First-principles data

According to DFT-PBEsol, Ga6NP5 (space group P3m1) has a cell volume per atom of 18.6 Å³ per atom.
At the DFT-PBEsol level, Sn4SSeTe2 (space group Cmmm) (under 4 GPa) shows a cell volume per atom of 26.3 Å³ per atom.
At the DFT (r2SCAN) level, B2 NiTi (space group Pm-3m) (at 8 GPa) shows a cell volume per atom of 12.8 Å³ per atom. As measured, NiTi (P21/m) at ambient pressure has a volume of 13.68 Å³/atom (diffraction).
According to PET-OMat-S (machine-learned potential), TiBi2FeO6 (space group R-3) (-1.5% biaxial strain parallel to (0001)) has a cell volume per atom of 12.8 Å³ per atom.
According to DFT (r2SCAN), PdNiPtSi2 (space group Pmc21) (-1.2% biaxial strain in the (100) plane) has a cell volume per atom of 13.2 Å³ per atom.
At the rMS-RPBEl level, RbAgSiBr6 (space group P312) shows a cell volume per atom of 39.0 Å³ per atom.
According to DFT-PBEsol, CaSiCl6 (space group R-3) has a cell volume per atom of 23.1 Å³ per atom.
At the rVV10 level, C5H10N2Te2 (space group C2/c) shows a cell volume per atom of 10.9 Å³ per atom.
According to DFT (r2SCAN), CoPt2Ni5 (space group I4/mmm) has a cell volume per atom of 11.9 Å³ per atom.
At the PET-OMAD-S (machine-learned potential) level, In3AlP3As (space group Pm) shows a cell volume per atom of 24.7 Å³ per atom.
At the DFT (r2SCAN) level, CaSbAsO6 (space group P312) shows a cell volume per atom of 12.5 Å³ per atom.
At the PET-OMat-S (machine-learned potential) level, HfNbCoSi2 (space group C2/m) (+1.5% biaxial strain in the (010) plane) shows a cell volume per atom of 15.2 Å³ per atom.
According to PET-OMat-S (machine-learned potential), Nb4W5Mo (space group P4/mmm) (-0.8% axial strain in the [100] direction) has a cell volume per atom of 16.8 Å³ per atom.
At the PET-MAD-S 1.6 (machine-learned potential) level, AgSnBi2Te4 (space group P2/m) (under 4 GPa) shows a cell volume per atom of 29.2 Å³ per atom.
At the DFT (r2SCAN) level, Mg2PdAl (space group P4/mmm) (-2.4% axial strain in the [100] direction) shows a cell volume per atom of 16.8 Å³ per atom.
At the DFT-PBEsol level, Li2SnF6 (space group P-31m) shows a cell volume per atom of 10.8 Å³ per atom.